Calculated properties

Experimentally, Ca3GeO (Pm-3m) at ambient pressure has a volume of 21.14 Å³/atom (diffraction).
Task: estimate the SOGGA11 result for cubic antiperovskite Ca3GeO (Pm-3m) (at 8 GPa).
Answer: average volume per atom 19.9 Å3/atom

Q: What does DFT (PBEsol) give for Ta4Mo intermetallic (C2/m) (remark: without LO-TO splitting)?
A: The highest Γ-point phonon frequency is 192 cm^-1.

Q: What does HSE06 hybrid DFT give for Ca2ZrO4 (calcium zirconium oxide) (Pbam)?
A: The computed energy band gap is 5.49 eV.

Task: estimate the DD-r²SCANH result for SrMg2Sb2O8 (R-3) (on the lattice of SrMg2P2O8).
Answer: computed lowest direct band-gap energy E_dir 5.626 eV

Q: What does DFT-LDA give for ordered ZnS0.25Se0.75 (I-42m) (+2% uniaxial strain along [001], other dimensions held)?
A: The strain-induced change in total energy is 2.577 meV/atom and the longitudinal stress in uniaxial tension (+) or compression (−) is 1.909 GPa.

Task: estimate the SevenNet-0+D3(BJ) (machine-learned potential) result for ordered AuAlSe1.5Te0.5 (C2) (remark: doubtful: it relaxed to a cell whose proportions differ from the given one's by over 8%).
Answer: softest optical mode frequency at q = 0 (negative if unstable) 29.41 cm^-1

Q: What does r2SCAN meta-GGA give for In2GaSb3 (indium gallium antimonide) (I-4m2)?
A: The average volume per atom is 33.0 Å3/atom.

Task: estimate the DFT-LDA result for BAl2P2As (P3m1).
Answer: computed lowest direct band-gap energy E_dir 0.630 eV

In experiments on unstrained BeO (P63mc), the density is 3.02 g/cm³ (theoretical density). In experiments on unstrained BeO (bromellite (zincite type), P63mc), a = 2.698, c = 4.377 Å (299 K, X-ray diffraction).
Task: estimate the r2SCAN meta-GGA result for wurtzite BeO (P63mc) (-1% uniaxial strain along [1-100]).
Answer: a-axis lattice constant 2.672 angstrom, c-axis length 4.375 angstrom, D_calc 3.051 g/cm3, average nearest-neighbor distance 1.634 angstrom, d_min(Be–first shell) 1.634 angstrom and distance from Be to its farthest first-shell neighbor 1.650 angstrom

Q: What does DFT (PBEsol) give for Au2PdIn intermetallic (I-4m2)?
A: The electrical resistivity at 300 K is 9.4 μΩ cm.

Q: What does DFT (PBEsol) give for Ba2Au3Pb intermetallic (Pmm2)?
A: The N(E) within ~0.2 eV of E_F is 0.500 states/eV per atom.

Q: What does DFT (PBEsol) give for ScHf2Ir3 (P4/mmm)?
A: The N(E) within ~0.2 eV of E_F is 0.597 states/eV per atom, the Drude plasma energy ħω_p averaged over directions is 5.122 eV, the free-carrier plasma energy in the ab plane is 4.139 eV, the intraband plasma frequency ω_p (E ∥ c) is 6.667 eV, the ⟨ρλ⟩ (orientational average) is 10.90 10⁻¹⁶ Ω m² and the ρλ perpendicular to the c-axis is 14.52 10⁻¹⁶ Ω m².

Q: What does AM05 give for TaNO (C2/m) (-0.8% biaxial strain in the (001) plane)?
A: The strain-induced change in total energy is 2.644 meV/atom and the mean in-plane stress σ_∥ (positive = tensile) is -3.985 GPa.

Task: estimate the DFT (PBEsol) result for VSiSb (P4/nmm).
Answer: N(E) within ~0.2 eV of E_F 0.251 states/eV per atom, Hill-averaged shear modulus G_H 115.4 GPa, Hill-averaged Young's modulus 272.3 GPa, single-crystal elastic constant C11 273.6 GPa, single-crystal elastic constant C12 95.61 GPa and single-crystal elastic constant C13 69.31 GPa

Task: estimate the HSE06 hybrid DFT result for ordered PbS0.5Se0.5 (I41/amd) (at 2 GPa).
Answer: softest optical mode frequency at q = 0 (negative if unstable) 27.33 cm^-1

Q: What does SOGGA11 give for ordered Sr0.8Ca0.2S (I4/mmm) (remark: doubtful)?
A: The electron effective mass is 0.43 m_0.